Q: What does PET-OMat-S (machine-learned potential) give for PbGeCl4 in R-3m?
A: The ΔEf is -1.07 eV/atom.

Task: estimate the PBE result for BiCs2CuF6 in P4/mmm, No. 123.
Answer: mean atomic volume 21.2 Å³ per atom

Task: estimate the PBEsol result for CoFe in P-6m2, No. 187.
Answer: ρ 9.707 g cm⁻³, mean nearest-neighbour distance 2.386 Å, cell length a 2.422 Å, lattice parameter c 3.867 Å and average Fe-site bond length (6 nearest neighbors) 2.386 Å
As measured, CoFe (phase not stated) has a density of 8.3 g/cm³ (Permendur, nominal 50% Co).

Q: What does PBE give for a 2D slab of FeSe (uniaxial ε = +1% along the shortest lattice translation) (remark: doubtful)?
A: The lowest zone-center optical phonon frequency (negative if imaginary) is 142.7 cm^-1.

Q: What does r2SCAN give for Hf3ZrO8 in Amm2 (-1% uniaxial strain along [001])?
A: The longest Zr–neighbour distance in the first coordination sphere is 2.075 Å and the avg. transverse strain εT is 0.106 %.

Task: estimate the PBE+U result for MnS5Zn4 in P3m1, No. 156 (10% unlike-species pairs, P3m1 ordering) (remark: doubtful: it includes the strain energy of another functional's geometry).
Answer: configurational energy relative to the ordered P3m1 structure containing 20% unlike pairs -0.195 meV per atom

Task: estimate the PBE+rVV10L result for MoSSe in P-3m1, No. 164.
Answer: ΔEf -0.81 eV/atom

Q: What does MACE-MPA-0+D3(BJ) (machine-learned potential) give for alpha-BeI2 in Ibam, No. 72?
A: The lowest zone-center optical phonon frequency (negative if imaginary) is 48.98 cm^-1.

Task: estimate the PBEsol+D3(BJ) result for zinc-blende GaP in F-43m, No. 216 (shear strain of +4.5% between the [110] and [001] directions) (remark: without LO-TO splitting).
Answer: maximum zone-center phonon frequency (no LO-TO splitting) 381 cm^-1
Experiment gives unstrained GaP (F-43m) a highest zone-centre phonon of 366 cm⁻¹ (300 K, infrared reflectivity).

Task: estimate the MACE-MPA-0 (machine-learned potential) result for Ag2GeO3 in Cmc21, No. 36 (remark: without LO-TO splitting).
Answer: maximum zone-center phonon frequency (no LO-TO splitting) 706 cm^-1

Q: What does PBEsol+D3(BJ) give for SeZn in P63mc, No. 186?
A: The computed smallest valence-to-conduction band gap at the same k-point is 1.569 eV.
When SeZn (F-43m) is measured, the band gap is 2.8 eV (bulk).

Q: What does SevenNet-0 (machine-learned potential) give for RbNaH2O2 in Pm (+3% biaxial strain in the (001) plane) (remark: without LO-TO splitting)?
A: The maximum zone-center phonon frequency (no LO-TO splitting) is 3761 cm^-1.

Q: What does MACE-MPA-0 (machine-learned potential) give for hcp Mg in P63/mmc?
A: The mean atomic volume is 22.8 Å³ per atom.
Experiment gives it a volume of 23.24 Å³/atom (diffraction).

Task: estimate the PET-OMAD-S (machine-learned potential) result for Ca2LaCP in P4mm.
Answer: GH 19.98 GPa, Hill Young's modulus EH 52.48 GPa, C11 77.75 GPa, C12 41.44 GPa, C13 37.09 GPa and C33 49.53 GPa

Task: estimate the rigid-ion Morse (force field) result for GeO8Si3 in P3, No. 143 (ε_biax = +1.2% in the (0001) plane).
Answer: strain energy Es 2.087 meV per atom and average in-plane stress (σxx + σyy)/2 (tensile > 0) 1.601 GPa

Task: estimate the r²SCAN+rVV10 result for C3NbTaTi in I4mm, No. 107 (+0.5% strain applied along the [110] axis).
Answer: DOS within ~0.2 eV of EF 0.317 states/eV per atom

Q: What does SevenNet-l3i5 (machine-learned potential) give for LiBO2 in P3m1?
A: The mean atomic volume is 7.6 Å³ per atom.
Experiment gives LiBO2 (P21/c) a volume of 9.26 Å³/atom (diffraction).

Q: What does PBEsol give for half-Heusler BiCoZr (-1% strain applied along the [001] axis)?
A: The strain energy Es is 1.452 meV per atom and the σ (uniaxial, tension positive) is -2.392 GPa.

Task: estimate the PBEsol result for tetragonal rutile O2Sn.
Answer: electron band mass 0.18 m_0
In the lab, it shows an electron mass of 0.3 m_e (density-of-states).

Task: estimate the PET-MAD-S 1.6 (machine-learned potential) result for AlF6LiSr in P312, No. 149 (at the lattice parameters of LiCaAlF6) (remark: without LO-TO splitting).
Answer: maximum zone-center phonon frequency (no LO-TO splitting) 626 cm^-1

Q: What does PET-OMAD-S (machine-learned potential) give for AlB2Ga3N6 in Amm2, No. 38 (remark: doubtful: it includes the strain energy of another functional's geometry)?
A: The ΔEf is -0.46 eV/atom.

Q: What does MACE-MPA-0 (machine-learned potential) give for GaIn3O6 in R3, No. 146 (ε_biax = -1% in the (0001) plane)?
A: The strain energy Es is 2.460 meV per atom and the average in-plane stress (σxx + σyy)/2 (tensile > 0) is -3.218 GPa.

Q: What does SevenNet-l3i5 (machine-learned potential) give for BiRuSc2O6 in R3?
A: The bulk modulus K is 142 GPa.

Task: estimate the MACE-MPA-0 (machine-learned potential) result for Pb2Se2SnTe in P3m1, No. 156 (under 1.5 GPa).
Answer: mean atomic volume 30.0 Å³ per atom

Q: What does HSE06@PBE give for hexagonal LiO in P63/mmc (+0.8% uniaxial strain along [11-20])?
A: The computed E_gap is 4.22 eV.
Measurements on unstrained LiO (P63/mmc) find an optical gap of 3.0 eV (powder, 295 K, UV/Vis diffuse reflectance).

Task: estimate the rigid-ion Morse (force field) result for GeO6SiSn in P2, No. 3.
Answer: mean atomic volume 18.0 Å³ per atom

Task: estimate the LAK result for NiPt in P-3m1, No. 164.
Answer: DOS within ~0.2 eV of EF 0.782 states/eV per atom, ⟨vF⟩ 4.035 10⁵ m/s, spin polarization near the Fermi level -53.23 % and maximum site-projected spin moment 1.175 μB
In the lab, Ni0.5Pt0.5 (alloy, Fm-3m) shows an ordered moment of 0.28 μB (for Ni, magnetic diffuse neutron scattering).

Q: What does PBEsol give for SZn in P63mc, No. 186 (+1.6% biaxial strain in (11-20), no Poisson relaxation)?
A: The electron band mass is 0.16 m_0.
Experiment gives unstrained SZn (phase not stated) an electron mass of 0.28 m_e (at Γ).

Q: What does r2SCAN give for HfFe6Ge6-type LuMn6Sn6?
A: The net spin moment is 1.34 μB per atom.

Q: What does optB88-vdW give for cubic H2Lu?
A: The DOS within ~0.2 eV of EF is 0.197 states/eV per atom and the ⟨vF⟩ is 7.056 10⁵ m/s.

Q: What does PBEsol give for RhCo11 in Pmm2 (+4.5% biaxial strain in the (100) plane, other dimensions held)?
A: The net spin moment is 1.58 μB per atom.

Task: estimate the PET-MAD-S 1.6 (machine-learned potential) result for BF4Rb in P4/mbm, No. 127.
Answer: ΔEf -2.67 eV/atom
In the lab, BF4Rb (Pnma) shows a formation enthalpy of -1880 kJ/mol, or -3.247 eV/atom (298.15 K, National Bureau of Standards critical evaluation of thermochemical measurements).